Compound	Symmetry	System	Method	Remark	Result	expt.
Fe7 Ni3 Rh4	No. 6	-	DFT (PBE)	-	electronic density of states near the Fermi level (within about 0.4 eV) 1.063 states/eV per atom; spin polarization P close to the Fermi level -6.74 %; largest atomic spin magnetic moment 2.646 μB	-
N3 Sc2 Y1	No. 164	-	PET-OMat-S+D3(BJ) (machine-learned potential)	-	formation energy -2.02 eV atom⁻¹	-
HfZrN2	R3m	-	PET-MAD-S 1.6 (machine-learned potential)	-	elastic stiffness c44 58.97 GPa; Poisson's ratio (Voigt–Reuss–Hill average) 0.346; isotropic aggregate V_P 5.694 km/s; transverse elastic wave velocity in the polycrystal 2.763 km/s; Debye temperature from elastic wave velocities 374.7 K	-
Hf3Zr3Al6C10	P3m1	at 2.5 GPa	DFT (PBE)	-	lattice parameter a 3.333 Å; lattice constant c 27.47 Å; volumetric mass density 6.857 g/cm^3; mean nearest-neighbour distance 2.137 Å; smallest first-neighbour distance of aluminum 1.924 Å; longest Al–neighbour distance in the first coordination sphere 2.054 Å	-
Lu1 O6 Sc2 Y1	No. 123	-	hybrid DFT (HSE06)	-	calculated E_g 3.86 eV	-
Mo2 S1 Se2 Te1	No. 156	-	DFT (LDA)	-	electron effective mass 0.69 mₑ	-
Sn3GeSi2N8	Pm	-	PET-OMAD-S+D3(BJ) (machine-learned potential)	-	V/N 13.1 Å^3/atom	-
Fe1 O3 Sc1	No. 99	-	PBE+U	not the ground state	net magnetization 1.00 Bohr magnetons per atom	-
La1 Li4 Rb1	No. 191	-1% uniaxial strain along [0001]	r2SCAN+rVV10	-	V/N 36.5 Å^3/atom	-
Ca2NH	P-3m1	-	LAK	-	formation energy -0.81 eV atom⁻¹	-
C2 Mn5 Sc1 Sn2	No. 139	-	DFT (r2SCAN)	-	electronic density of states near the Fermi level (within about 0.2 eV) 0.469 states/eV per atom; spin polarization P close to the Fermi level -29.50 %; largest atomic spin magnetic moment 3.553 μB	-
Ge3 Si2 Sn1	No. 44	+0.5% uniaxial strain along [001]	DFT (PBEsol)	-	E_strain 0.151 meV atom⁻¹; σ (uniaxial, tension positive) 0.452 GPa	-
ordered Sn₀.₅Ge₀.₂₅Si₀.₂₅	No. 6	-	GFN1-xTB (tight binding)	without LO-TO splitting	highest optical phonon frequency at Γ 471 cm^-1	-
Co2 In1 Tm6	No. 71	-	DFT (PBE)	-	V/N 24.1 Å^3/atom	-
Co2 Hf1	No. 227	-	DFT (r2SCAN)	doubtful	V/N 13.6 Å^3/atom	volume = 13.68 Å³/atom (diffraction)
As1 B1 C2	No. 25	+2% biaxial strain in the (100) plane, other dimensions held	DFT (r2SCAN)	-	electronic density of states near the Fermi level (within about 0.2 eV) 0.015 states/eV per atom	-
zinc-blende boron phosphide	-	-	GW (G0W0@PBEsol)	-	calculated lowest direct band-gap energy E_dir 4.291 eV	BP (F-43m): smallest direct gap = 4.25 eV (film, photo- and electroreflectance)
Ca2Cd2SbAsI2	Fmm2	-	DFT (PBE)	-	longest As–neighbour distance in the first coordination sphere 2.863 Å	-
Fe2 Sc1	No. 227	-	DFT (PBE)	-	electronic density of states near the Fermi level (within about 0.2 eV) 0.722 states/eV per atom; spin polarization P close to the Fermi level 21.62 %; largest atomic spin magnetic moment 1.628 μB	-
ordered Ge₀.₅Si₀.₅C	No. 187	+1% uniaxial strain along [0001]	vdW-DF-cx	-	reciprocal of the direction-averaged inverse hole effective mass 0.473 mₑ	-
S3 Se1 W1 Zr1	No. 156	at 4 GPa	GFN1-xTB (tight binding)	-	calculated E_g 0.00 eV	-
NbSnS2Se2	P3m1	-0.8% biaxial strain in the (0001) plane	rev-vdW-DF2	-	V/N 22.5 Å^3/atom	-
Ag1 Ba2 Sb1	No. 225	-	DFT (PBEsol)	-	V/N 34.6 Å^3/atom	-
Bi2 Ru1	No. 58	-	DFT (r2SCAN)	-	Debye temperature from elastic wave velocities 264.5 K	-
CaTeO3	P21/m	-	DFT (PBEsol)	-	formation energy -1.98 eV atom⁻¹	CaTeO3 (phase not stated): formation enthalpy = -1123 kJ/mol
Co1 Hf2 Ni1 Si2	No. 160	+1% uniaxial strain along [0001]	DFT (LDA)	-	net magnetization 0.00 Bohr magnetons per atom	-
chalcopyrite AgAlSe2	I-42d	-4.5% biaxial strain in the (100) plane	PBE+D4	-	E_strain 17.29 meV atom⁻¹; avg. in-plane stress (+ = tension) -2.538 GPa	-
Ag1 Mg2 Pd1	No. 123	+3.6% biaxial strain in the (110) plane	PET-OMat-S (machine-learned potential)	without LO-TO splitting	highest optical phonon frequency at Γ 248 cm^-1	-
Cd2Zn2S3Se	P3m1	+3% biaxial strain in the (0001) plane	DFT (PBEsol)	-	ε_⊥ (normal to the (0001) plane) -2.193 %	-
Cd4SnSiO8	I-4	-	LDA+U	-	calculated lowest direct band-gap energy E_dir 0.907 eV	-
Bi1 Sb3 Te6	No. 160	-4.5% biaxial strain in the (0001) plane	DFT (LDA)	-	calculated E_g 0.00 eV	unstrained Bi1 Sb3 Te6 (alloy, R-3m): band gap = 0.17 eV (FTIR absorption edge)
Cu1 Ni1	No. 221	-	MEAM (force field)	-	structural energy difference relative to the P4/mmm form 134.6 meV atom⁻¹	-